Calculated properties

At the rVV10 level, BiS2 in P21 shows a max. Γ phonon freq. (computed cell) of 450.3 cm⁻¹. According to r2SCAN, NbVCl$_6$ in I4/mmm (remark: not the ground state) has a max. Γ phonon freq. (computed cell) of 364.2 cm⁻¹ and a maximum spin magnetic moment on a single atom of 2.431 Bohr magnetons. At the PBEsol level, BaLiP in P63/mmc shows a max. Γ phonon freq. (computed cell) of 361.9 cm⁻¹. According to r2SCAN, CrAlGa$_3$ in R-3m has a max. Γ phonon freq. (computed cell) of 421.3 cm⁻¹. At the r2SCAN level, In$_2$Ga$_2$Sb$_3$As in C2 shows a max. Γ phonon freq. (computed cell) of 234.9 cm⁻¹ and an excess enthalpy over a mechanical mixture of I-42d InGaAs$_2$ and I-42d InGaSb$_2$ of 13.19 meV per atom. According to HSE06, MgHgTeSe in Cm has a max. Γ phonon freq. (computed cell) of 276.3 cm⁻¹ and an excess enthalpy over a mechanical mixture of Cm MgHgSe$_2$ and Cm MgHgTe$_2$ of -7.456 meV per atom. According to EAM (force field), AgPtCuAl in Pmmm has a max. Γ phonon freq. (computed cell) of 307.1 cm⁻¹. According to HSE06, Cs$_2$K$_2$ZnBiP in R3m has a max. Γ phonon freq. (computed cell) of 382.2 cm⁻¹ and an excess enthalpy over a mechanical mixture of R-3m Cs$_2$K$_2$ZnP$_2$ and R-3m Cs$_2$K$_2$ZnBi$_2$ of 11.82 meV per atom. At the vdW-DF3-opt2 level, Sr$_2$TiSnO$_6$ in I4/m shows a max. Γ phonon freq. (computed cell) of 774.9 cm⁻¹. According to PBEsol, Na2HgBr2Cl2 in Cmmm has a max. Γ phonon freq. (computed cell) of 194.8 cm⁻¹. At the EAM (force field) level, Pt$_5$Au in P2/m shows a max. Γ phonon freq. (computed cell) of 156.2 cm⁻¹. According to r2SCAN, Ga$_2$TaNbO$_8$ in Cm has a max. Γ phonon freq. (computed cell) of 934.4 cm⁻¹ and an excess enthalpy over a mechanical mixture of C2/m GaNbO$_4$ and C2/m GaTaO$_4$ of 0.165 meV per atom. At the HSE06 level, MgPb4Te2S2Se in C2/m shows a max. Γ phonon freq. (computed cell) of 237.1 cm⁻¹. At the PET-MAD-S 1.6 (machine-learned potential) level, HfPd$_5$ in P2/m shows a max. Γ phonon freq. (computed cell) of 200.8 cm⁻¹. At the r2SCAN level, SrCdF$_4$ in Cmc2$_1$ shows a max. Γ phonon freq. (computed cell) of 472.5 cm⁻¹. At the PBEsol level, BaHN in Cmcm shows a max. Γ phonon freq. (computed cell) of 3164 cm⁻¹. According to PET-OMat-S (machine-learned potential), KRhTeSe in R3m has a max. Γ phonon freq. (computed cell) of 206.7 cm⁻¹ and an excess enthalpy over a mechanical mixture of R-3m KRhSe$_2$ and R-3m KRhTe$_2$ of 6.172 meV per atom. At the SG4 level, Li$_2$MgCdBiSb in Pmm2 shows a max. Γ phonon freq. (computed cell) of 311.9 cm⁻¹ and an excess enthalpy over a mechanical mixture of P-4m2 Li$_2$MgCdBi$_2$ and P-4m2 Li$_2$MgCdSb$_2$ of 2.716 meV per atom. At the HSE06 level, Ba$_2$Ag$_2$Bi$_2$SeS$_5$ in Pm shows a max. Γ phonon freq. (computed cell) of 255.3 cm⁻¹ and an excess enthalpy over a mechanical mixture of P21/m BaAgBiSe$_3$ and P21/m BaAgBiS$_3$ of 3.220 meV per atom. According to PBEsol, TaIrCoAl in R3m (ε$_{biax}$ = -2% in the (110) plane) has a max. Γ phonon freq. (computed cell) of 332.9 cm⁻¹, a maximum spin magnetic moment on a single atom of 1.238 Bohr magnetons, a strain energy per atom of 14.22 meV per atom and an average in-plane stress (tensile positive) of -8.369 GPa. At the HSE06 level, ZnTe in I4/m shows a max. Γ phonon freq. (computed cell) of 205.5 cm⁻¹. At the MACE-MPA-0 (machine-learned potential) level, BaZn$_2$BiP in F222 (remark: doubtful) shows a max. Γ phonon freq. (computed cell) of 180.7 cm⁻¹ and an excess enthalpy over a mechanical mixture of I4/mmm BaZn$_2$Bi$_2$ and I4/mmm BaZn$_2$P$_2$ of 77.88 meV per atom. At the r2SCAN level, ordered KCl$_{0.2}$I$_{0.8}$ in Immm shows a max. Γ phonon freq. (computed cell) of 145.5 cm⁻¹. At the HSE06 level, Cu$_2$Ga$_2$SeS$_3$ in C2 shows a max. Γ phonon freq. (computed cell) of 355.0 cm⁻¹ and an excess enthalpy over a mechanical mixture of I-42d CuGaSe$_2$ and I-42d CuGaS$_2$ of 5.329 meV per atom. At the PBEsol level, B2 CoAl shows a max. Γ phonon freq. (computed cell) of 400.1 cm⁻¹, a polycrystalline Poisson's ratio ν (Hill average) of 0.232, a longitudinal sound velocity v$_l$ (polycrystalline) of 7.569 km s⁻¹, an aggregate shear-wave velocity V$_S$ of 4.471 km s⁻¹ and an elastic Debye temperature θ$_D$ of 658.3 K. Experiment gives it a Debye temperature of 630 K (calorimetric, adiabatic low-temperature calorimetry). According to MACE-MPA-0 (machine-learned potential), Cs6B2S5O in Pm has a max. Γ phonon freq. (computed cell) of 1256 cm⁻¹ and an excess enthalpy over a mechanical mixture of P63/m Cs$_3$BO$_3$ and P63/m Cs$_3$BS$_3$ of 11.65 meV per atom. According to LDA, GaBiTeSe in Cm has a max. Γ phonon freq. (computed cell) of 136.0 cm⁻¹. At the r²SCAN+D3(BJ)-ATM level, MgBiAsO4 in Cm shows a max. Γ phonon freq. (computed cell) of 687.2 cm⁻¹. According to r²SCAN+D3(BJ), Sb$_3$AsS$_2$Se$_4$ in Cm has a max. Γ phonon freq. (computed cell) of 244.7 cm⁻¹. At the r²SCAN+D4 level, Zn$_2$AlGa$_3$O$_8$ in R-3m shows a max. Γ phonon freq. (computed cell) of 732.3 cm⁻¹ and an excess enthalpy over a mechanical mixture of Fd-3m ZnGa$_2$O$_4$ and Fd-3m ZnAl$_2$O$_4$ of 5.614 meV per atom. At the HSE06 level, ordered Sr$_{0.5}$Ca$_{0.5}$N$_6$ in F222 shows a max. Γ phonon freq. (computed cell) of 2225 cm⁻¹ and an excess enthalpy over a mechanical mixture of Fddd SrN$_6$ and Fddd CaN$_6$ of 1.990 meV per atom. At the r2SCAN level, ZnSnO$_2$ in I4mm shows a max. Γ phonon freq. (computed cell) of 632.9 cm⁻¹.